Simulation summary

With r2SCAN, we obtain for Ta2VC3 (P4/mmm) a DOS near EF (about ±0.4 eV) of 0.421 states/eV per atom.

With PET-OMAD-S (machine-learned potential), we obtain for ZrMoN2 (P-6m2) (remark: without LO-TO splitting) a highest phonon wavenumber at q = 0 (without LO–TO splitting) of 592 cm-1.

With EAM (force field), we obtain for WFe2Ni (P4/mmm) (remark: doubtful: it relaxed to a cell whose proportions differ from the given one's by over 8%) an elastic constant C11 of 145.1 GPa, an elastic constant C12 of 302.1 GPa, an elastic constant C13 of 157.1 GPa, an elastic constant C33 of 221.3 GPa and an elastic constant C44 of 87.32 GPa.

Calculations on NbTaWMo (Cmm2) with SG4 yield a volume per atom of 16.4 A^3/atom.

In the lab, unstrained SiC (27-layer polytype, R3m) shows a volume of 10.34 Å³/atom (diffraction). With GFN1-xTB (tight binding), we obtain for 27R-SiC (R3m) (-2% uniaxial strain along [0001]) a volume per atom of 11.1 A^3/atom.

With optB88-vdW, we obtain for HfZrSnTe6 (P3m1) a volume per atom of 32.9 A^3/atom.

With HSE06, we obtain for LiMgLaPd2 (I-4m2) (+1.6% uniaxial strain along [100], other dimensions held) a min. optical phonon freq. at Γ (imag. as negative) of 77.37 cm-1.

Calculations on TiPtTe4 (P-3m1) with HSE06+D3(BJ) yield a calculated E_gap of 0.00 eV.